Simulation summary

Within DFT-PBEsol, orthorhombic V-Cu compound VCu2 in Immm is found to have a Poisson's ratio (Hill average) of 0.370, a longitudinal speed of sound in a polycrystal of 5.552 km/s, a transverse speed of sound in a polycrystal of 2.521 km/s and an elastic Debye temperature of 371.5 K.
Within DFT (r2SCAN), orthorhombic Mn-Co-Ir-Sn compound MnCoIrSn in Pmmm (remark: doubtful: it relaxed to a cell whose proportions differ from the given one's by over 8%) is found to have a Poisson's ratio (Hill average) of 0.318, a longitudinal speed of sound in a polycrystal of 4.707 km/s, a transverse speed of sound in a polycrystal of 2.432 km/s and an elastic Debye temperature of 330.9 K.
Within DFT-PBEsol, MgAgAs-type LuNiSb (at 2 GPa) is found to have a Poisson's ratio (Hill average) of 0.246, a longitudinal speed of sound in a polycrystal of 4.556 km/s, a transverse speed of sound in a polycrystal of 2.643 km/s and an elastic Debye temperature of 325.2 K. Experiment gives LuNiSb (F-43m) at ambient pressure a longitudinal speed of sound of 4.5 km/s (polycrystal, 295 K, ultrasonic pulse measurement) and a transverse speed of sound of 2.585 km/s (polycrystal, 295 K, ultrasonic pulse measurement).
cubic Nb-Pd-Ga compound Nb6PdGa in Pm-3 was studied in DFT-PBEsol, where its Poisson's ratio (Hill average) equals 0.338, its longitudinal speed of sound in a polycrystal equals 5.572 km/s, its transverse speed of sound in a polycrystal equals 2.757 km/s and its elastic Debye temperature equals 359.6 K.